Calculated properties

Formula	Space group	Case	Functional	Remark	Result	expt.
FeCo	-	slab cut parallel to the (110) plane, ~8 Å thick, outermost Fe replaced by Ti	DFT (PBE)	-	WF 4.25 eV	-
Ga2In2Se3Te	P3m1, No. 156	neutral Se vacancy (V_{Se}) (site 1 of 3), 32 atoms per supercell	DFT-LDA	-	calculated gap between the highest occupied and lowest unoccupied levels 0.159 eV	-
ordered Mg0.25Zn0.75O(010) slab	Cm, No. 8	6.5 Å thick film	DFT (PBEsol)	-	ionization energy 5.94 eV	-
BiSb3Se6	Cm, No. 8	free-standing 2D crystal, 2 layers thick	HSE06@PBE	-	calculated energy gap 0.74 eV	-
zinc-blende aluminum nitride	-	Se incorporated on the N sublattice (Se_{N}), 1 in every 27 substituted	DFT (PBE)	doubtful	total spin moment per cell 0.407 μ_B; highest spin magnetic moment among all atomic sites 0.002 μ_B	-
CuBS2	I-42d, No. 122	Si incorporated on the B sublattice (Si_{B}), 1 in every 8 substituted	DFT (PBEsol)	-	calculated largest gap near EF 1.522 eV; calculated gap between the highest occupied and lowest unoccupied levels 0.000 eV	undoped CuBS2 (I-42d): band gap 3.61 eV (powder, UV-Vis diffuse reflectance)
Eu3Zn6As5P	P31m	-	MACE-MPA-0 (machine-learned potential)	-	polycrystalline shear wave velocity 2.216 km/s; elastic Debye temperature θD 263.5 K	-
Fe2CoPd	P4/mmm	(110) surface, 3.8 Å film	revPBE	doubtful	spin polarisation of the electronic states near the Fermi level -61.47 %	-
gallium oxide (Ga2O3)	-	slab cut parallel to the (100) plane, ~12 Å thick, outermost Ga replaced by In	HSE06+D3(BJ)	-	calculated direct band gap 3.746 eV	-
Bi2Ca(001) slab	Cmcm, No. 63	11.3 Å thick film	DFT-LDA	-	near-Fermi-level density of states (DOS, window half-width ≈ 0.2 eV) 0.641 states/eV per atom	-
CuPt-ordered In0.5Ga0.5As	R3m, No. 160	-	PBE+D3(BJ)	doubtful: it includes the strain energy of another functional's geometry	E_form -0.21 eV atom⁻¹	-
ordered NiSi0.5Ge0.5	Pmc21, No. 26	-	DFT (PBEsol)	-	E_form -0.46 eV atom⁻¹	-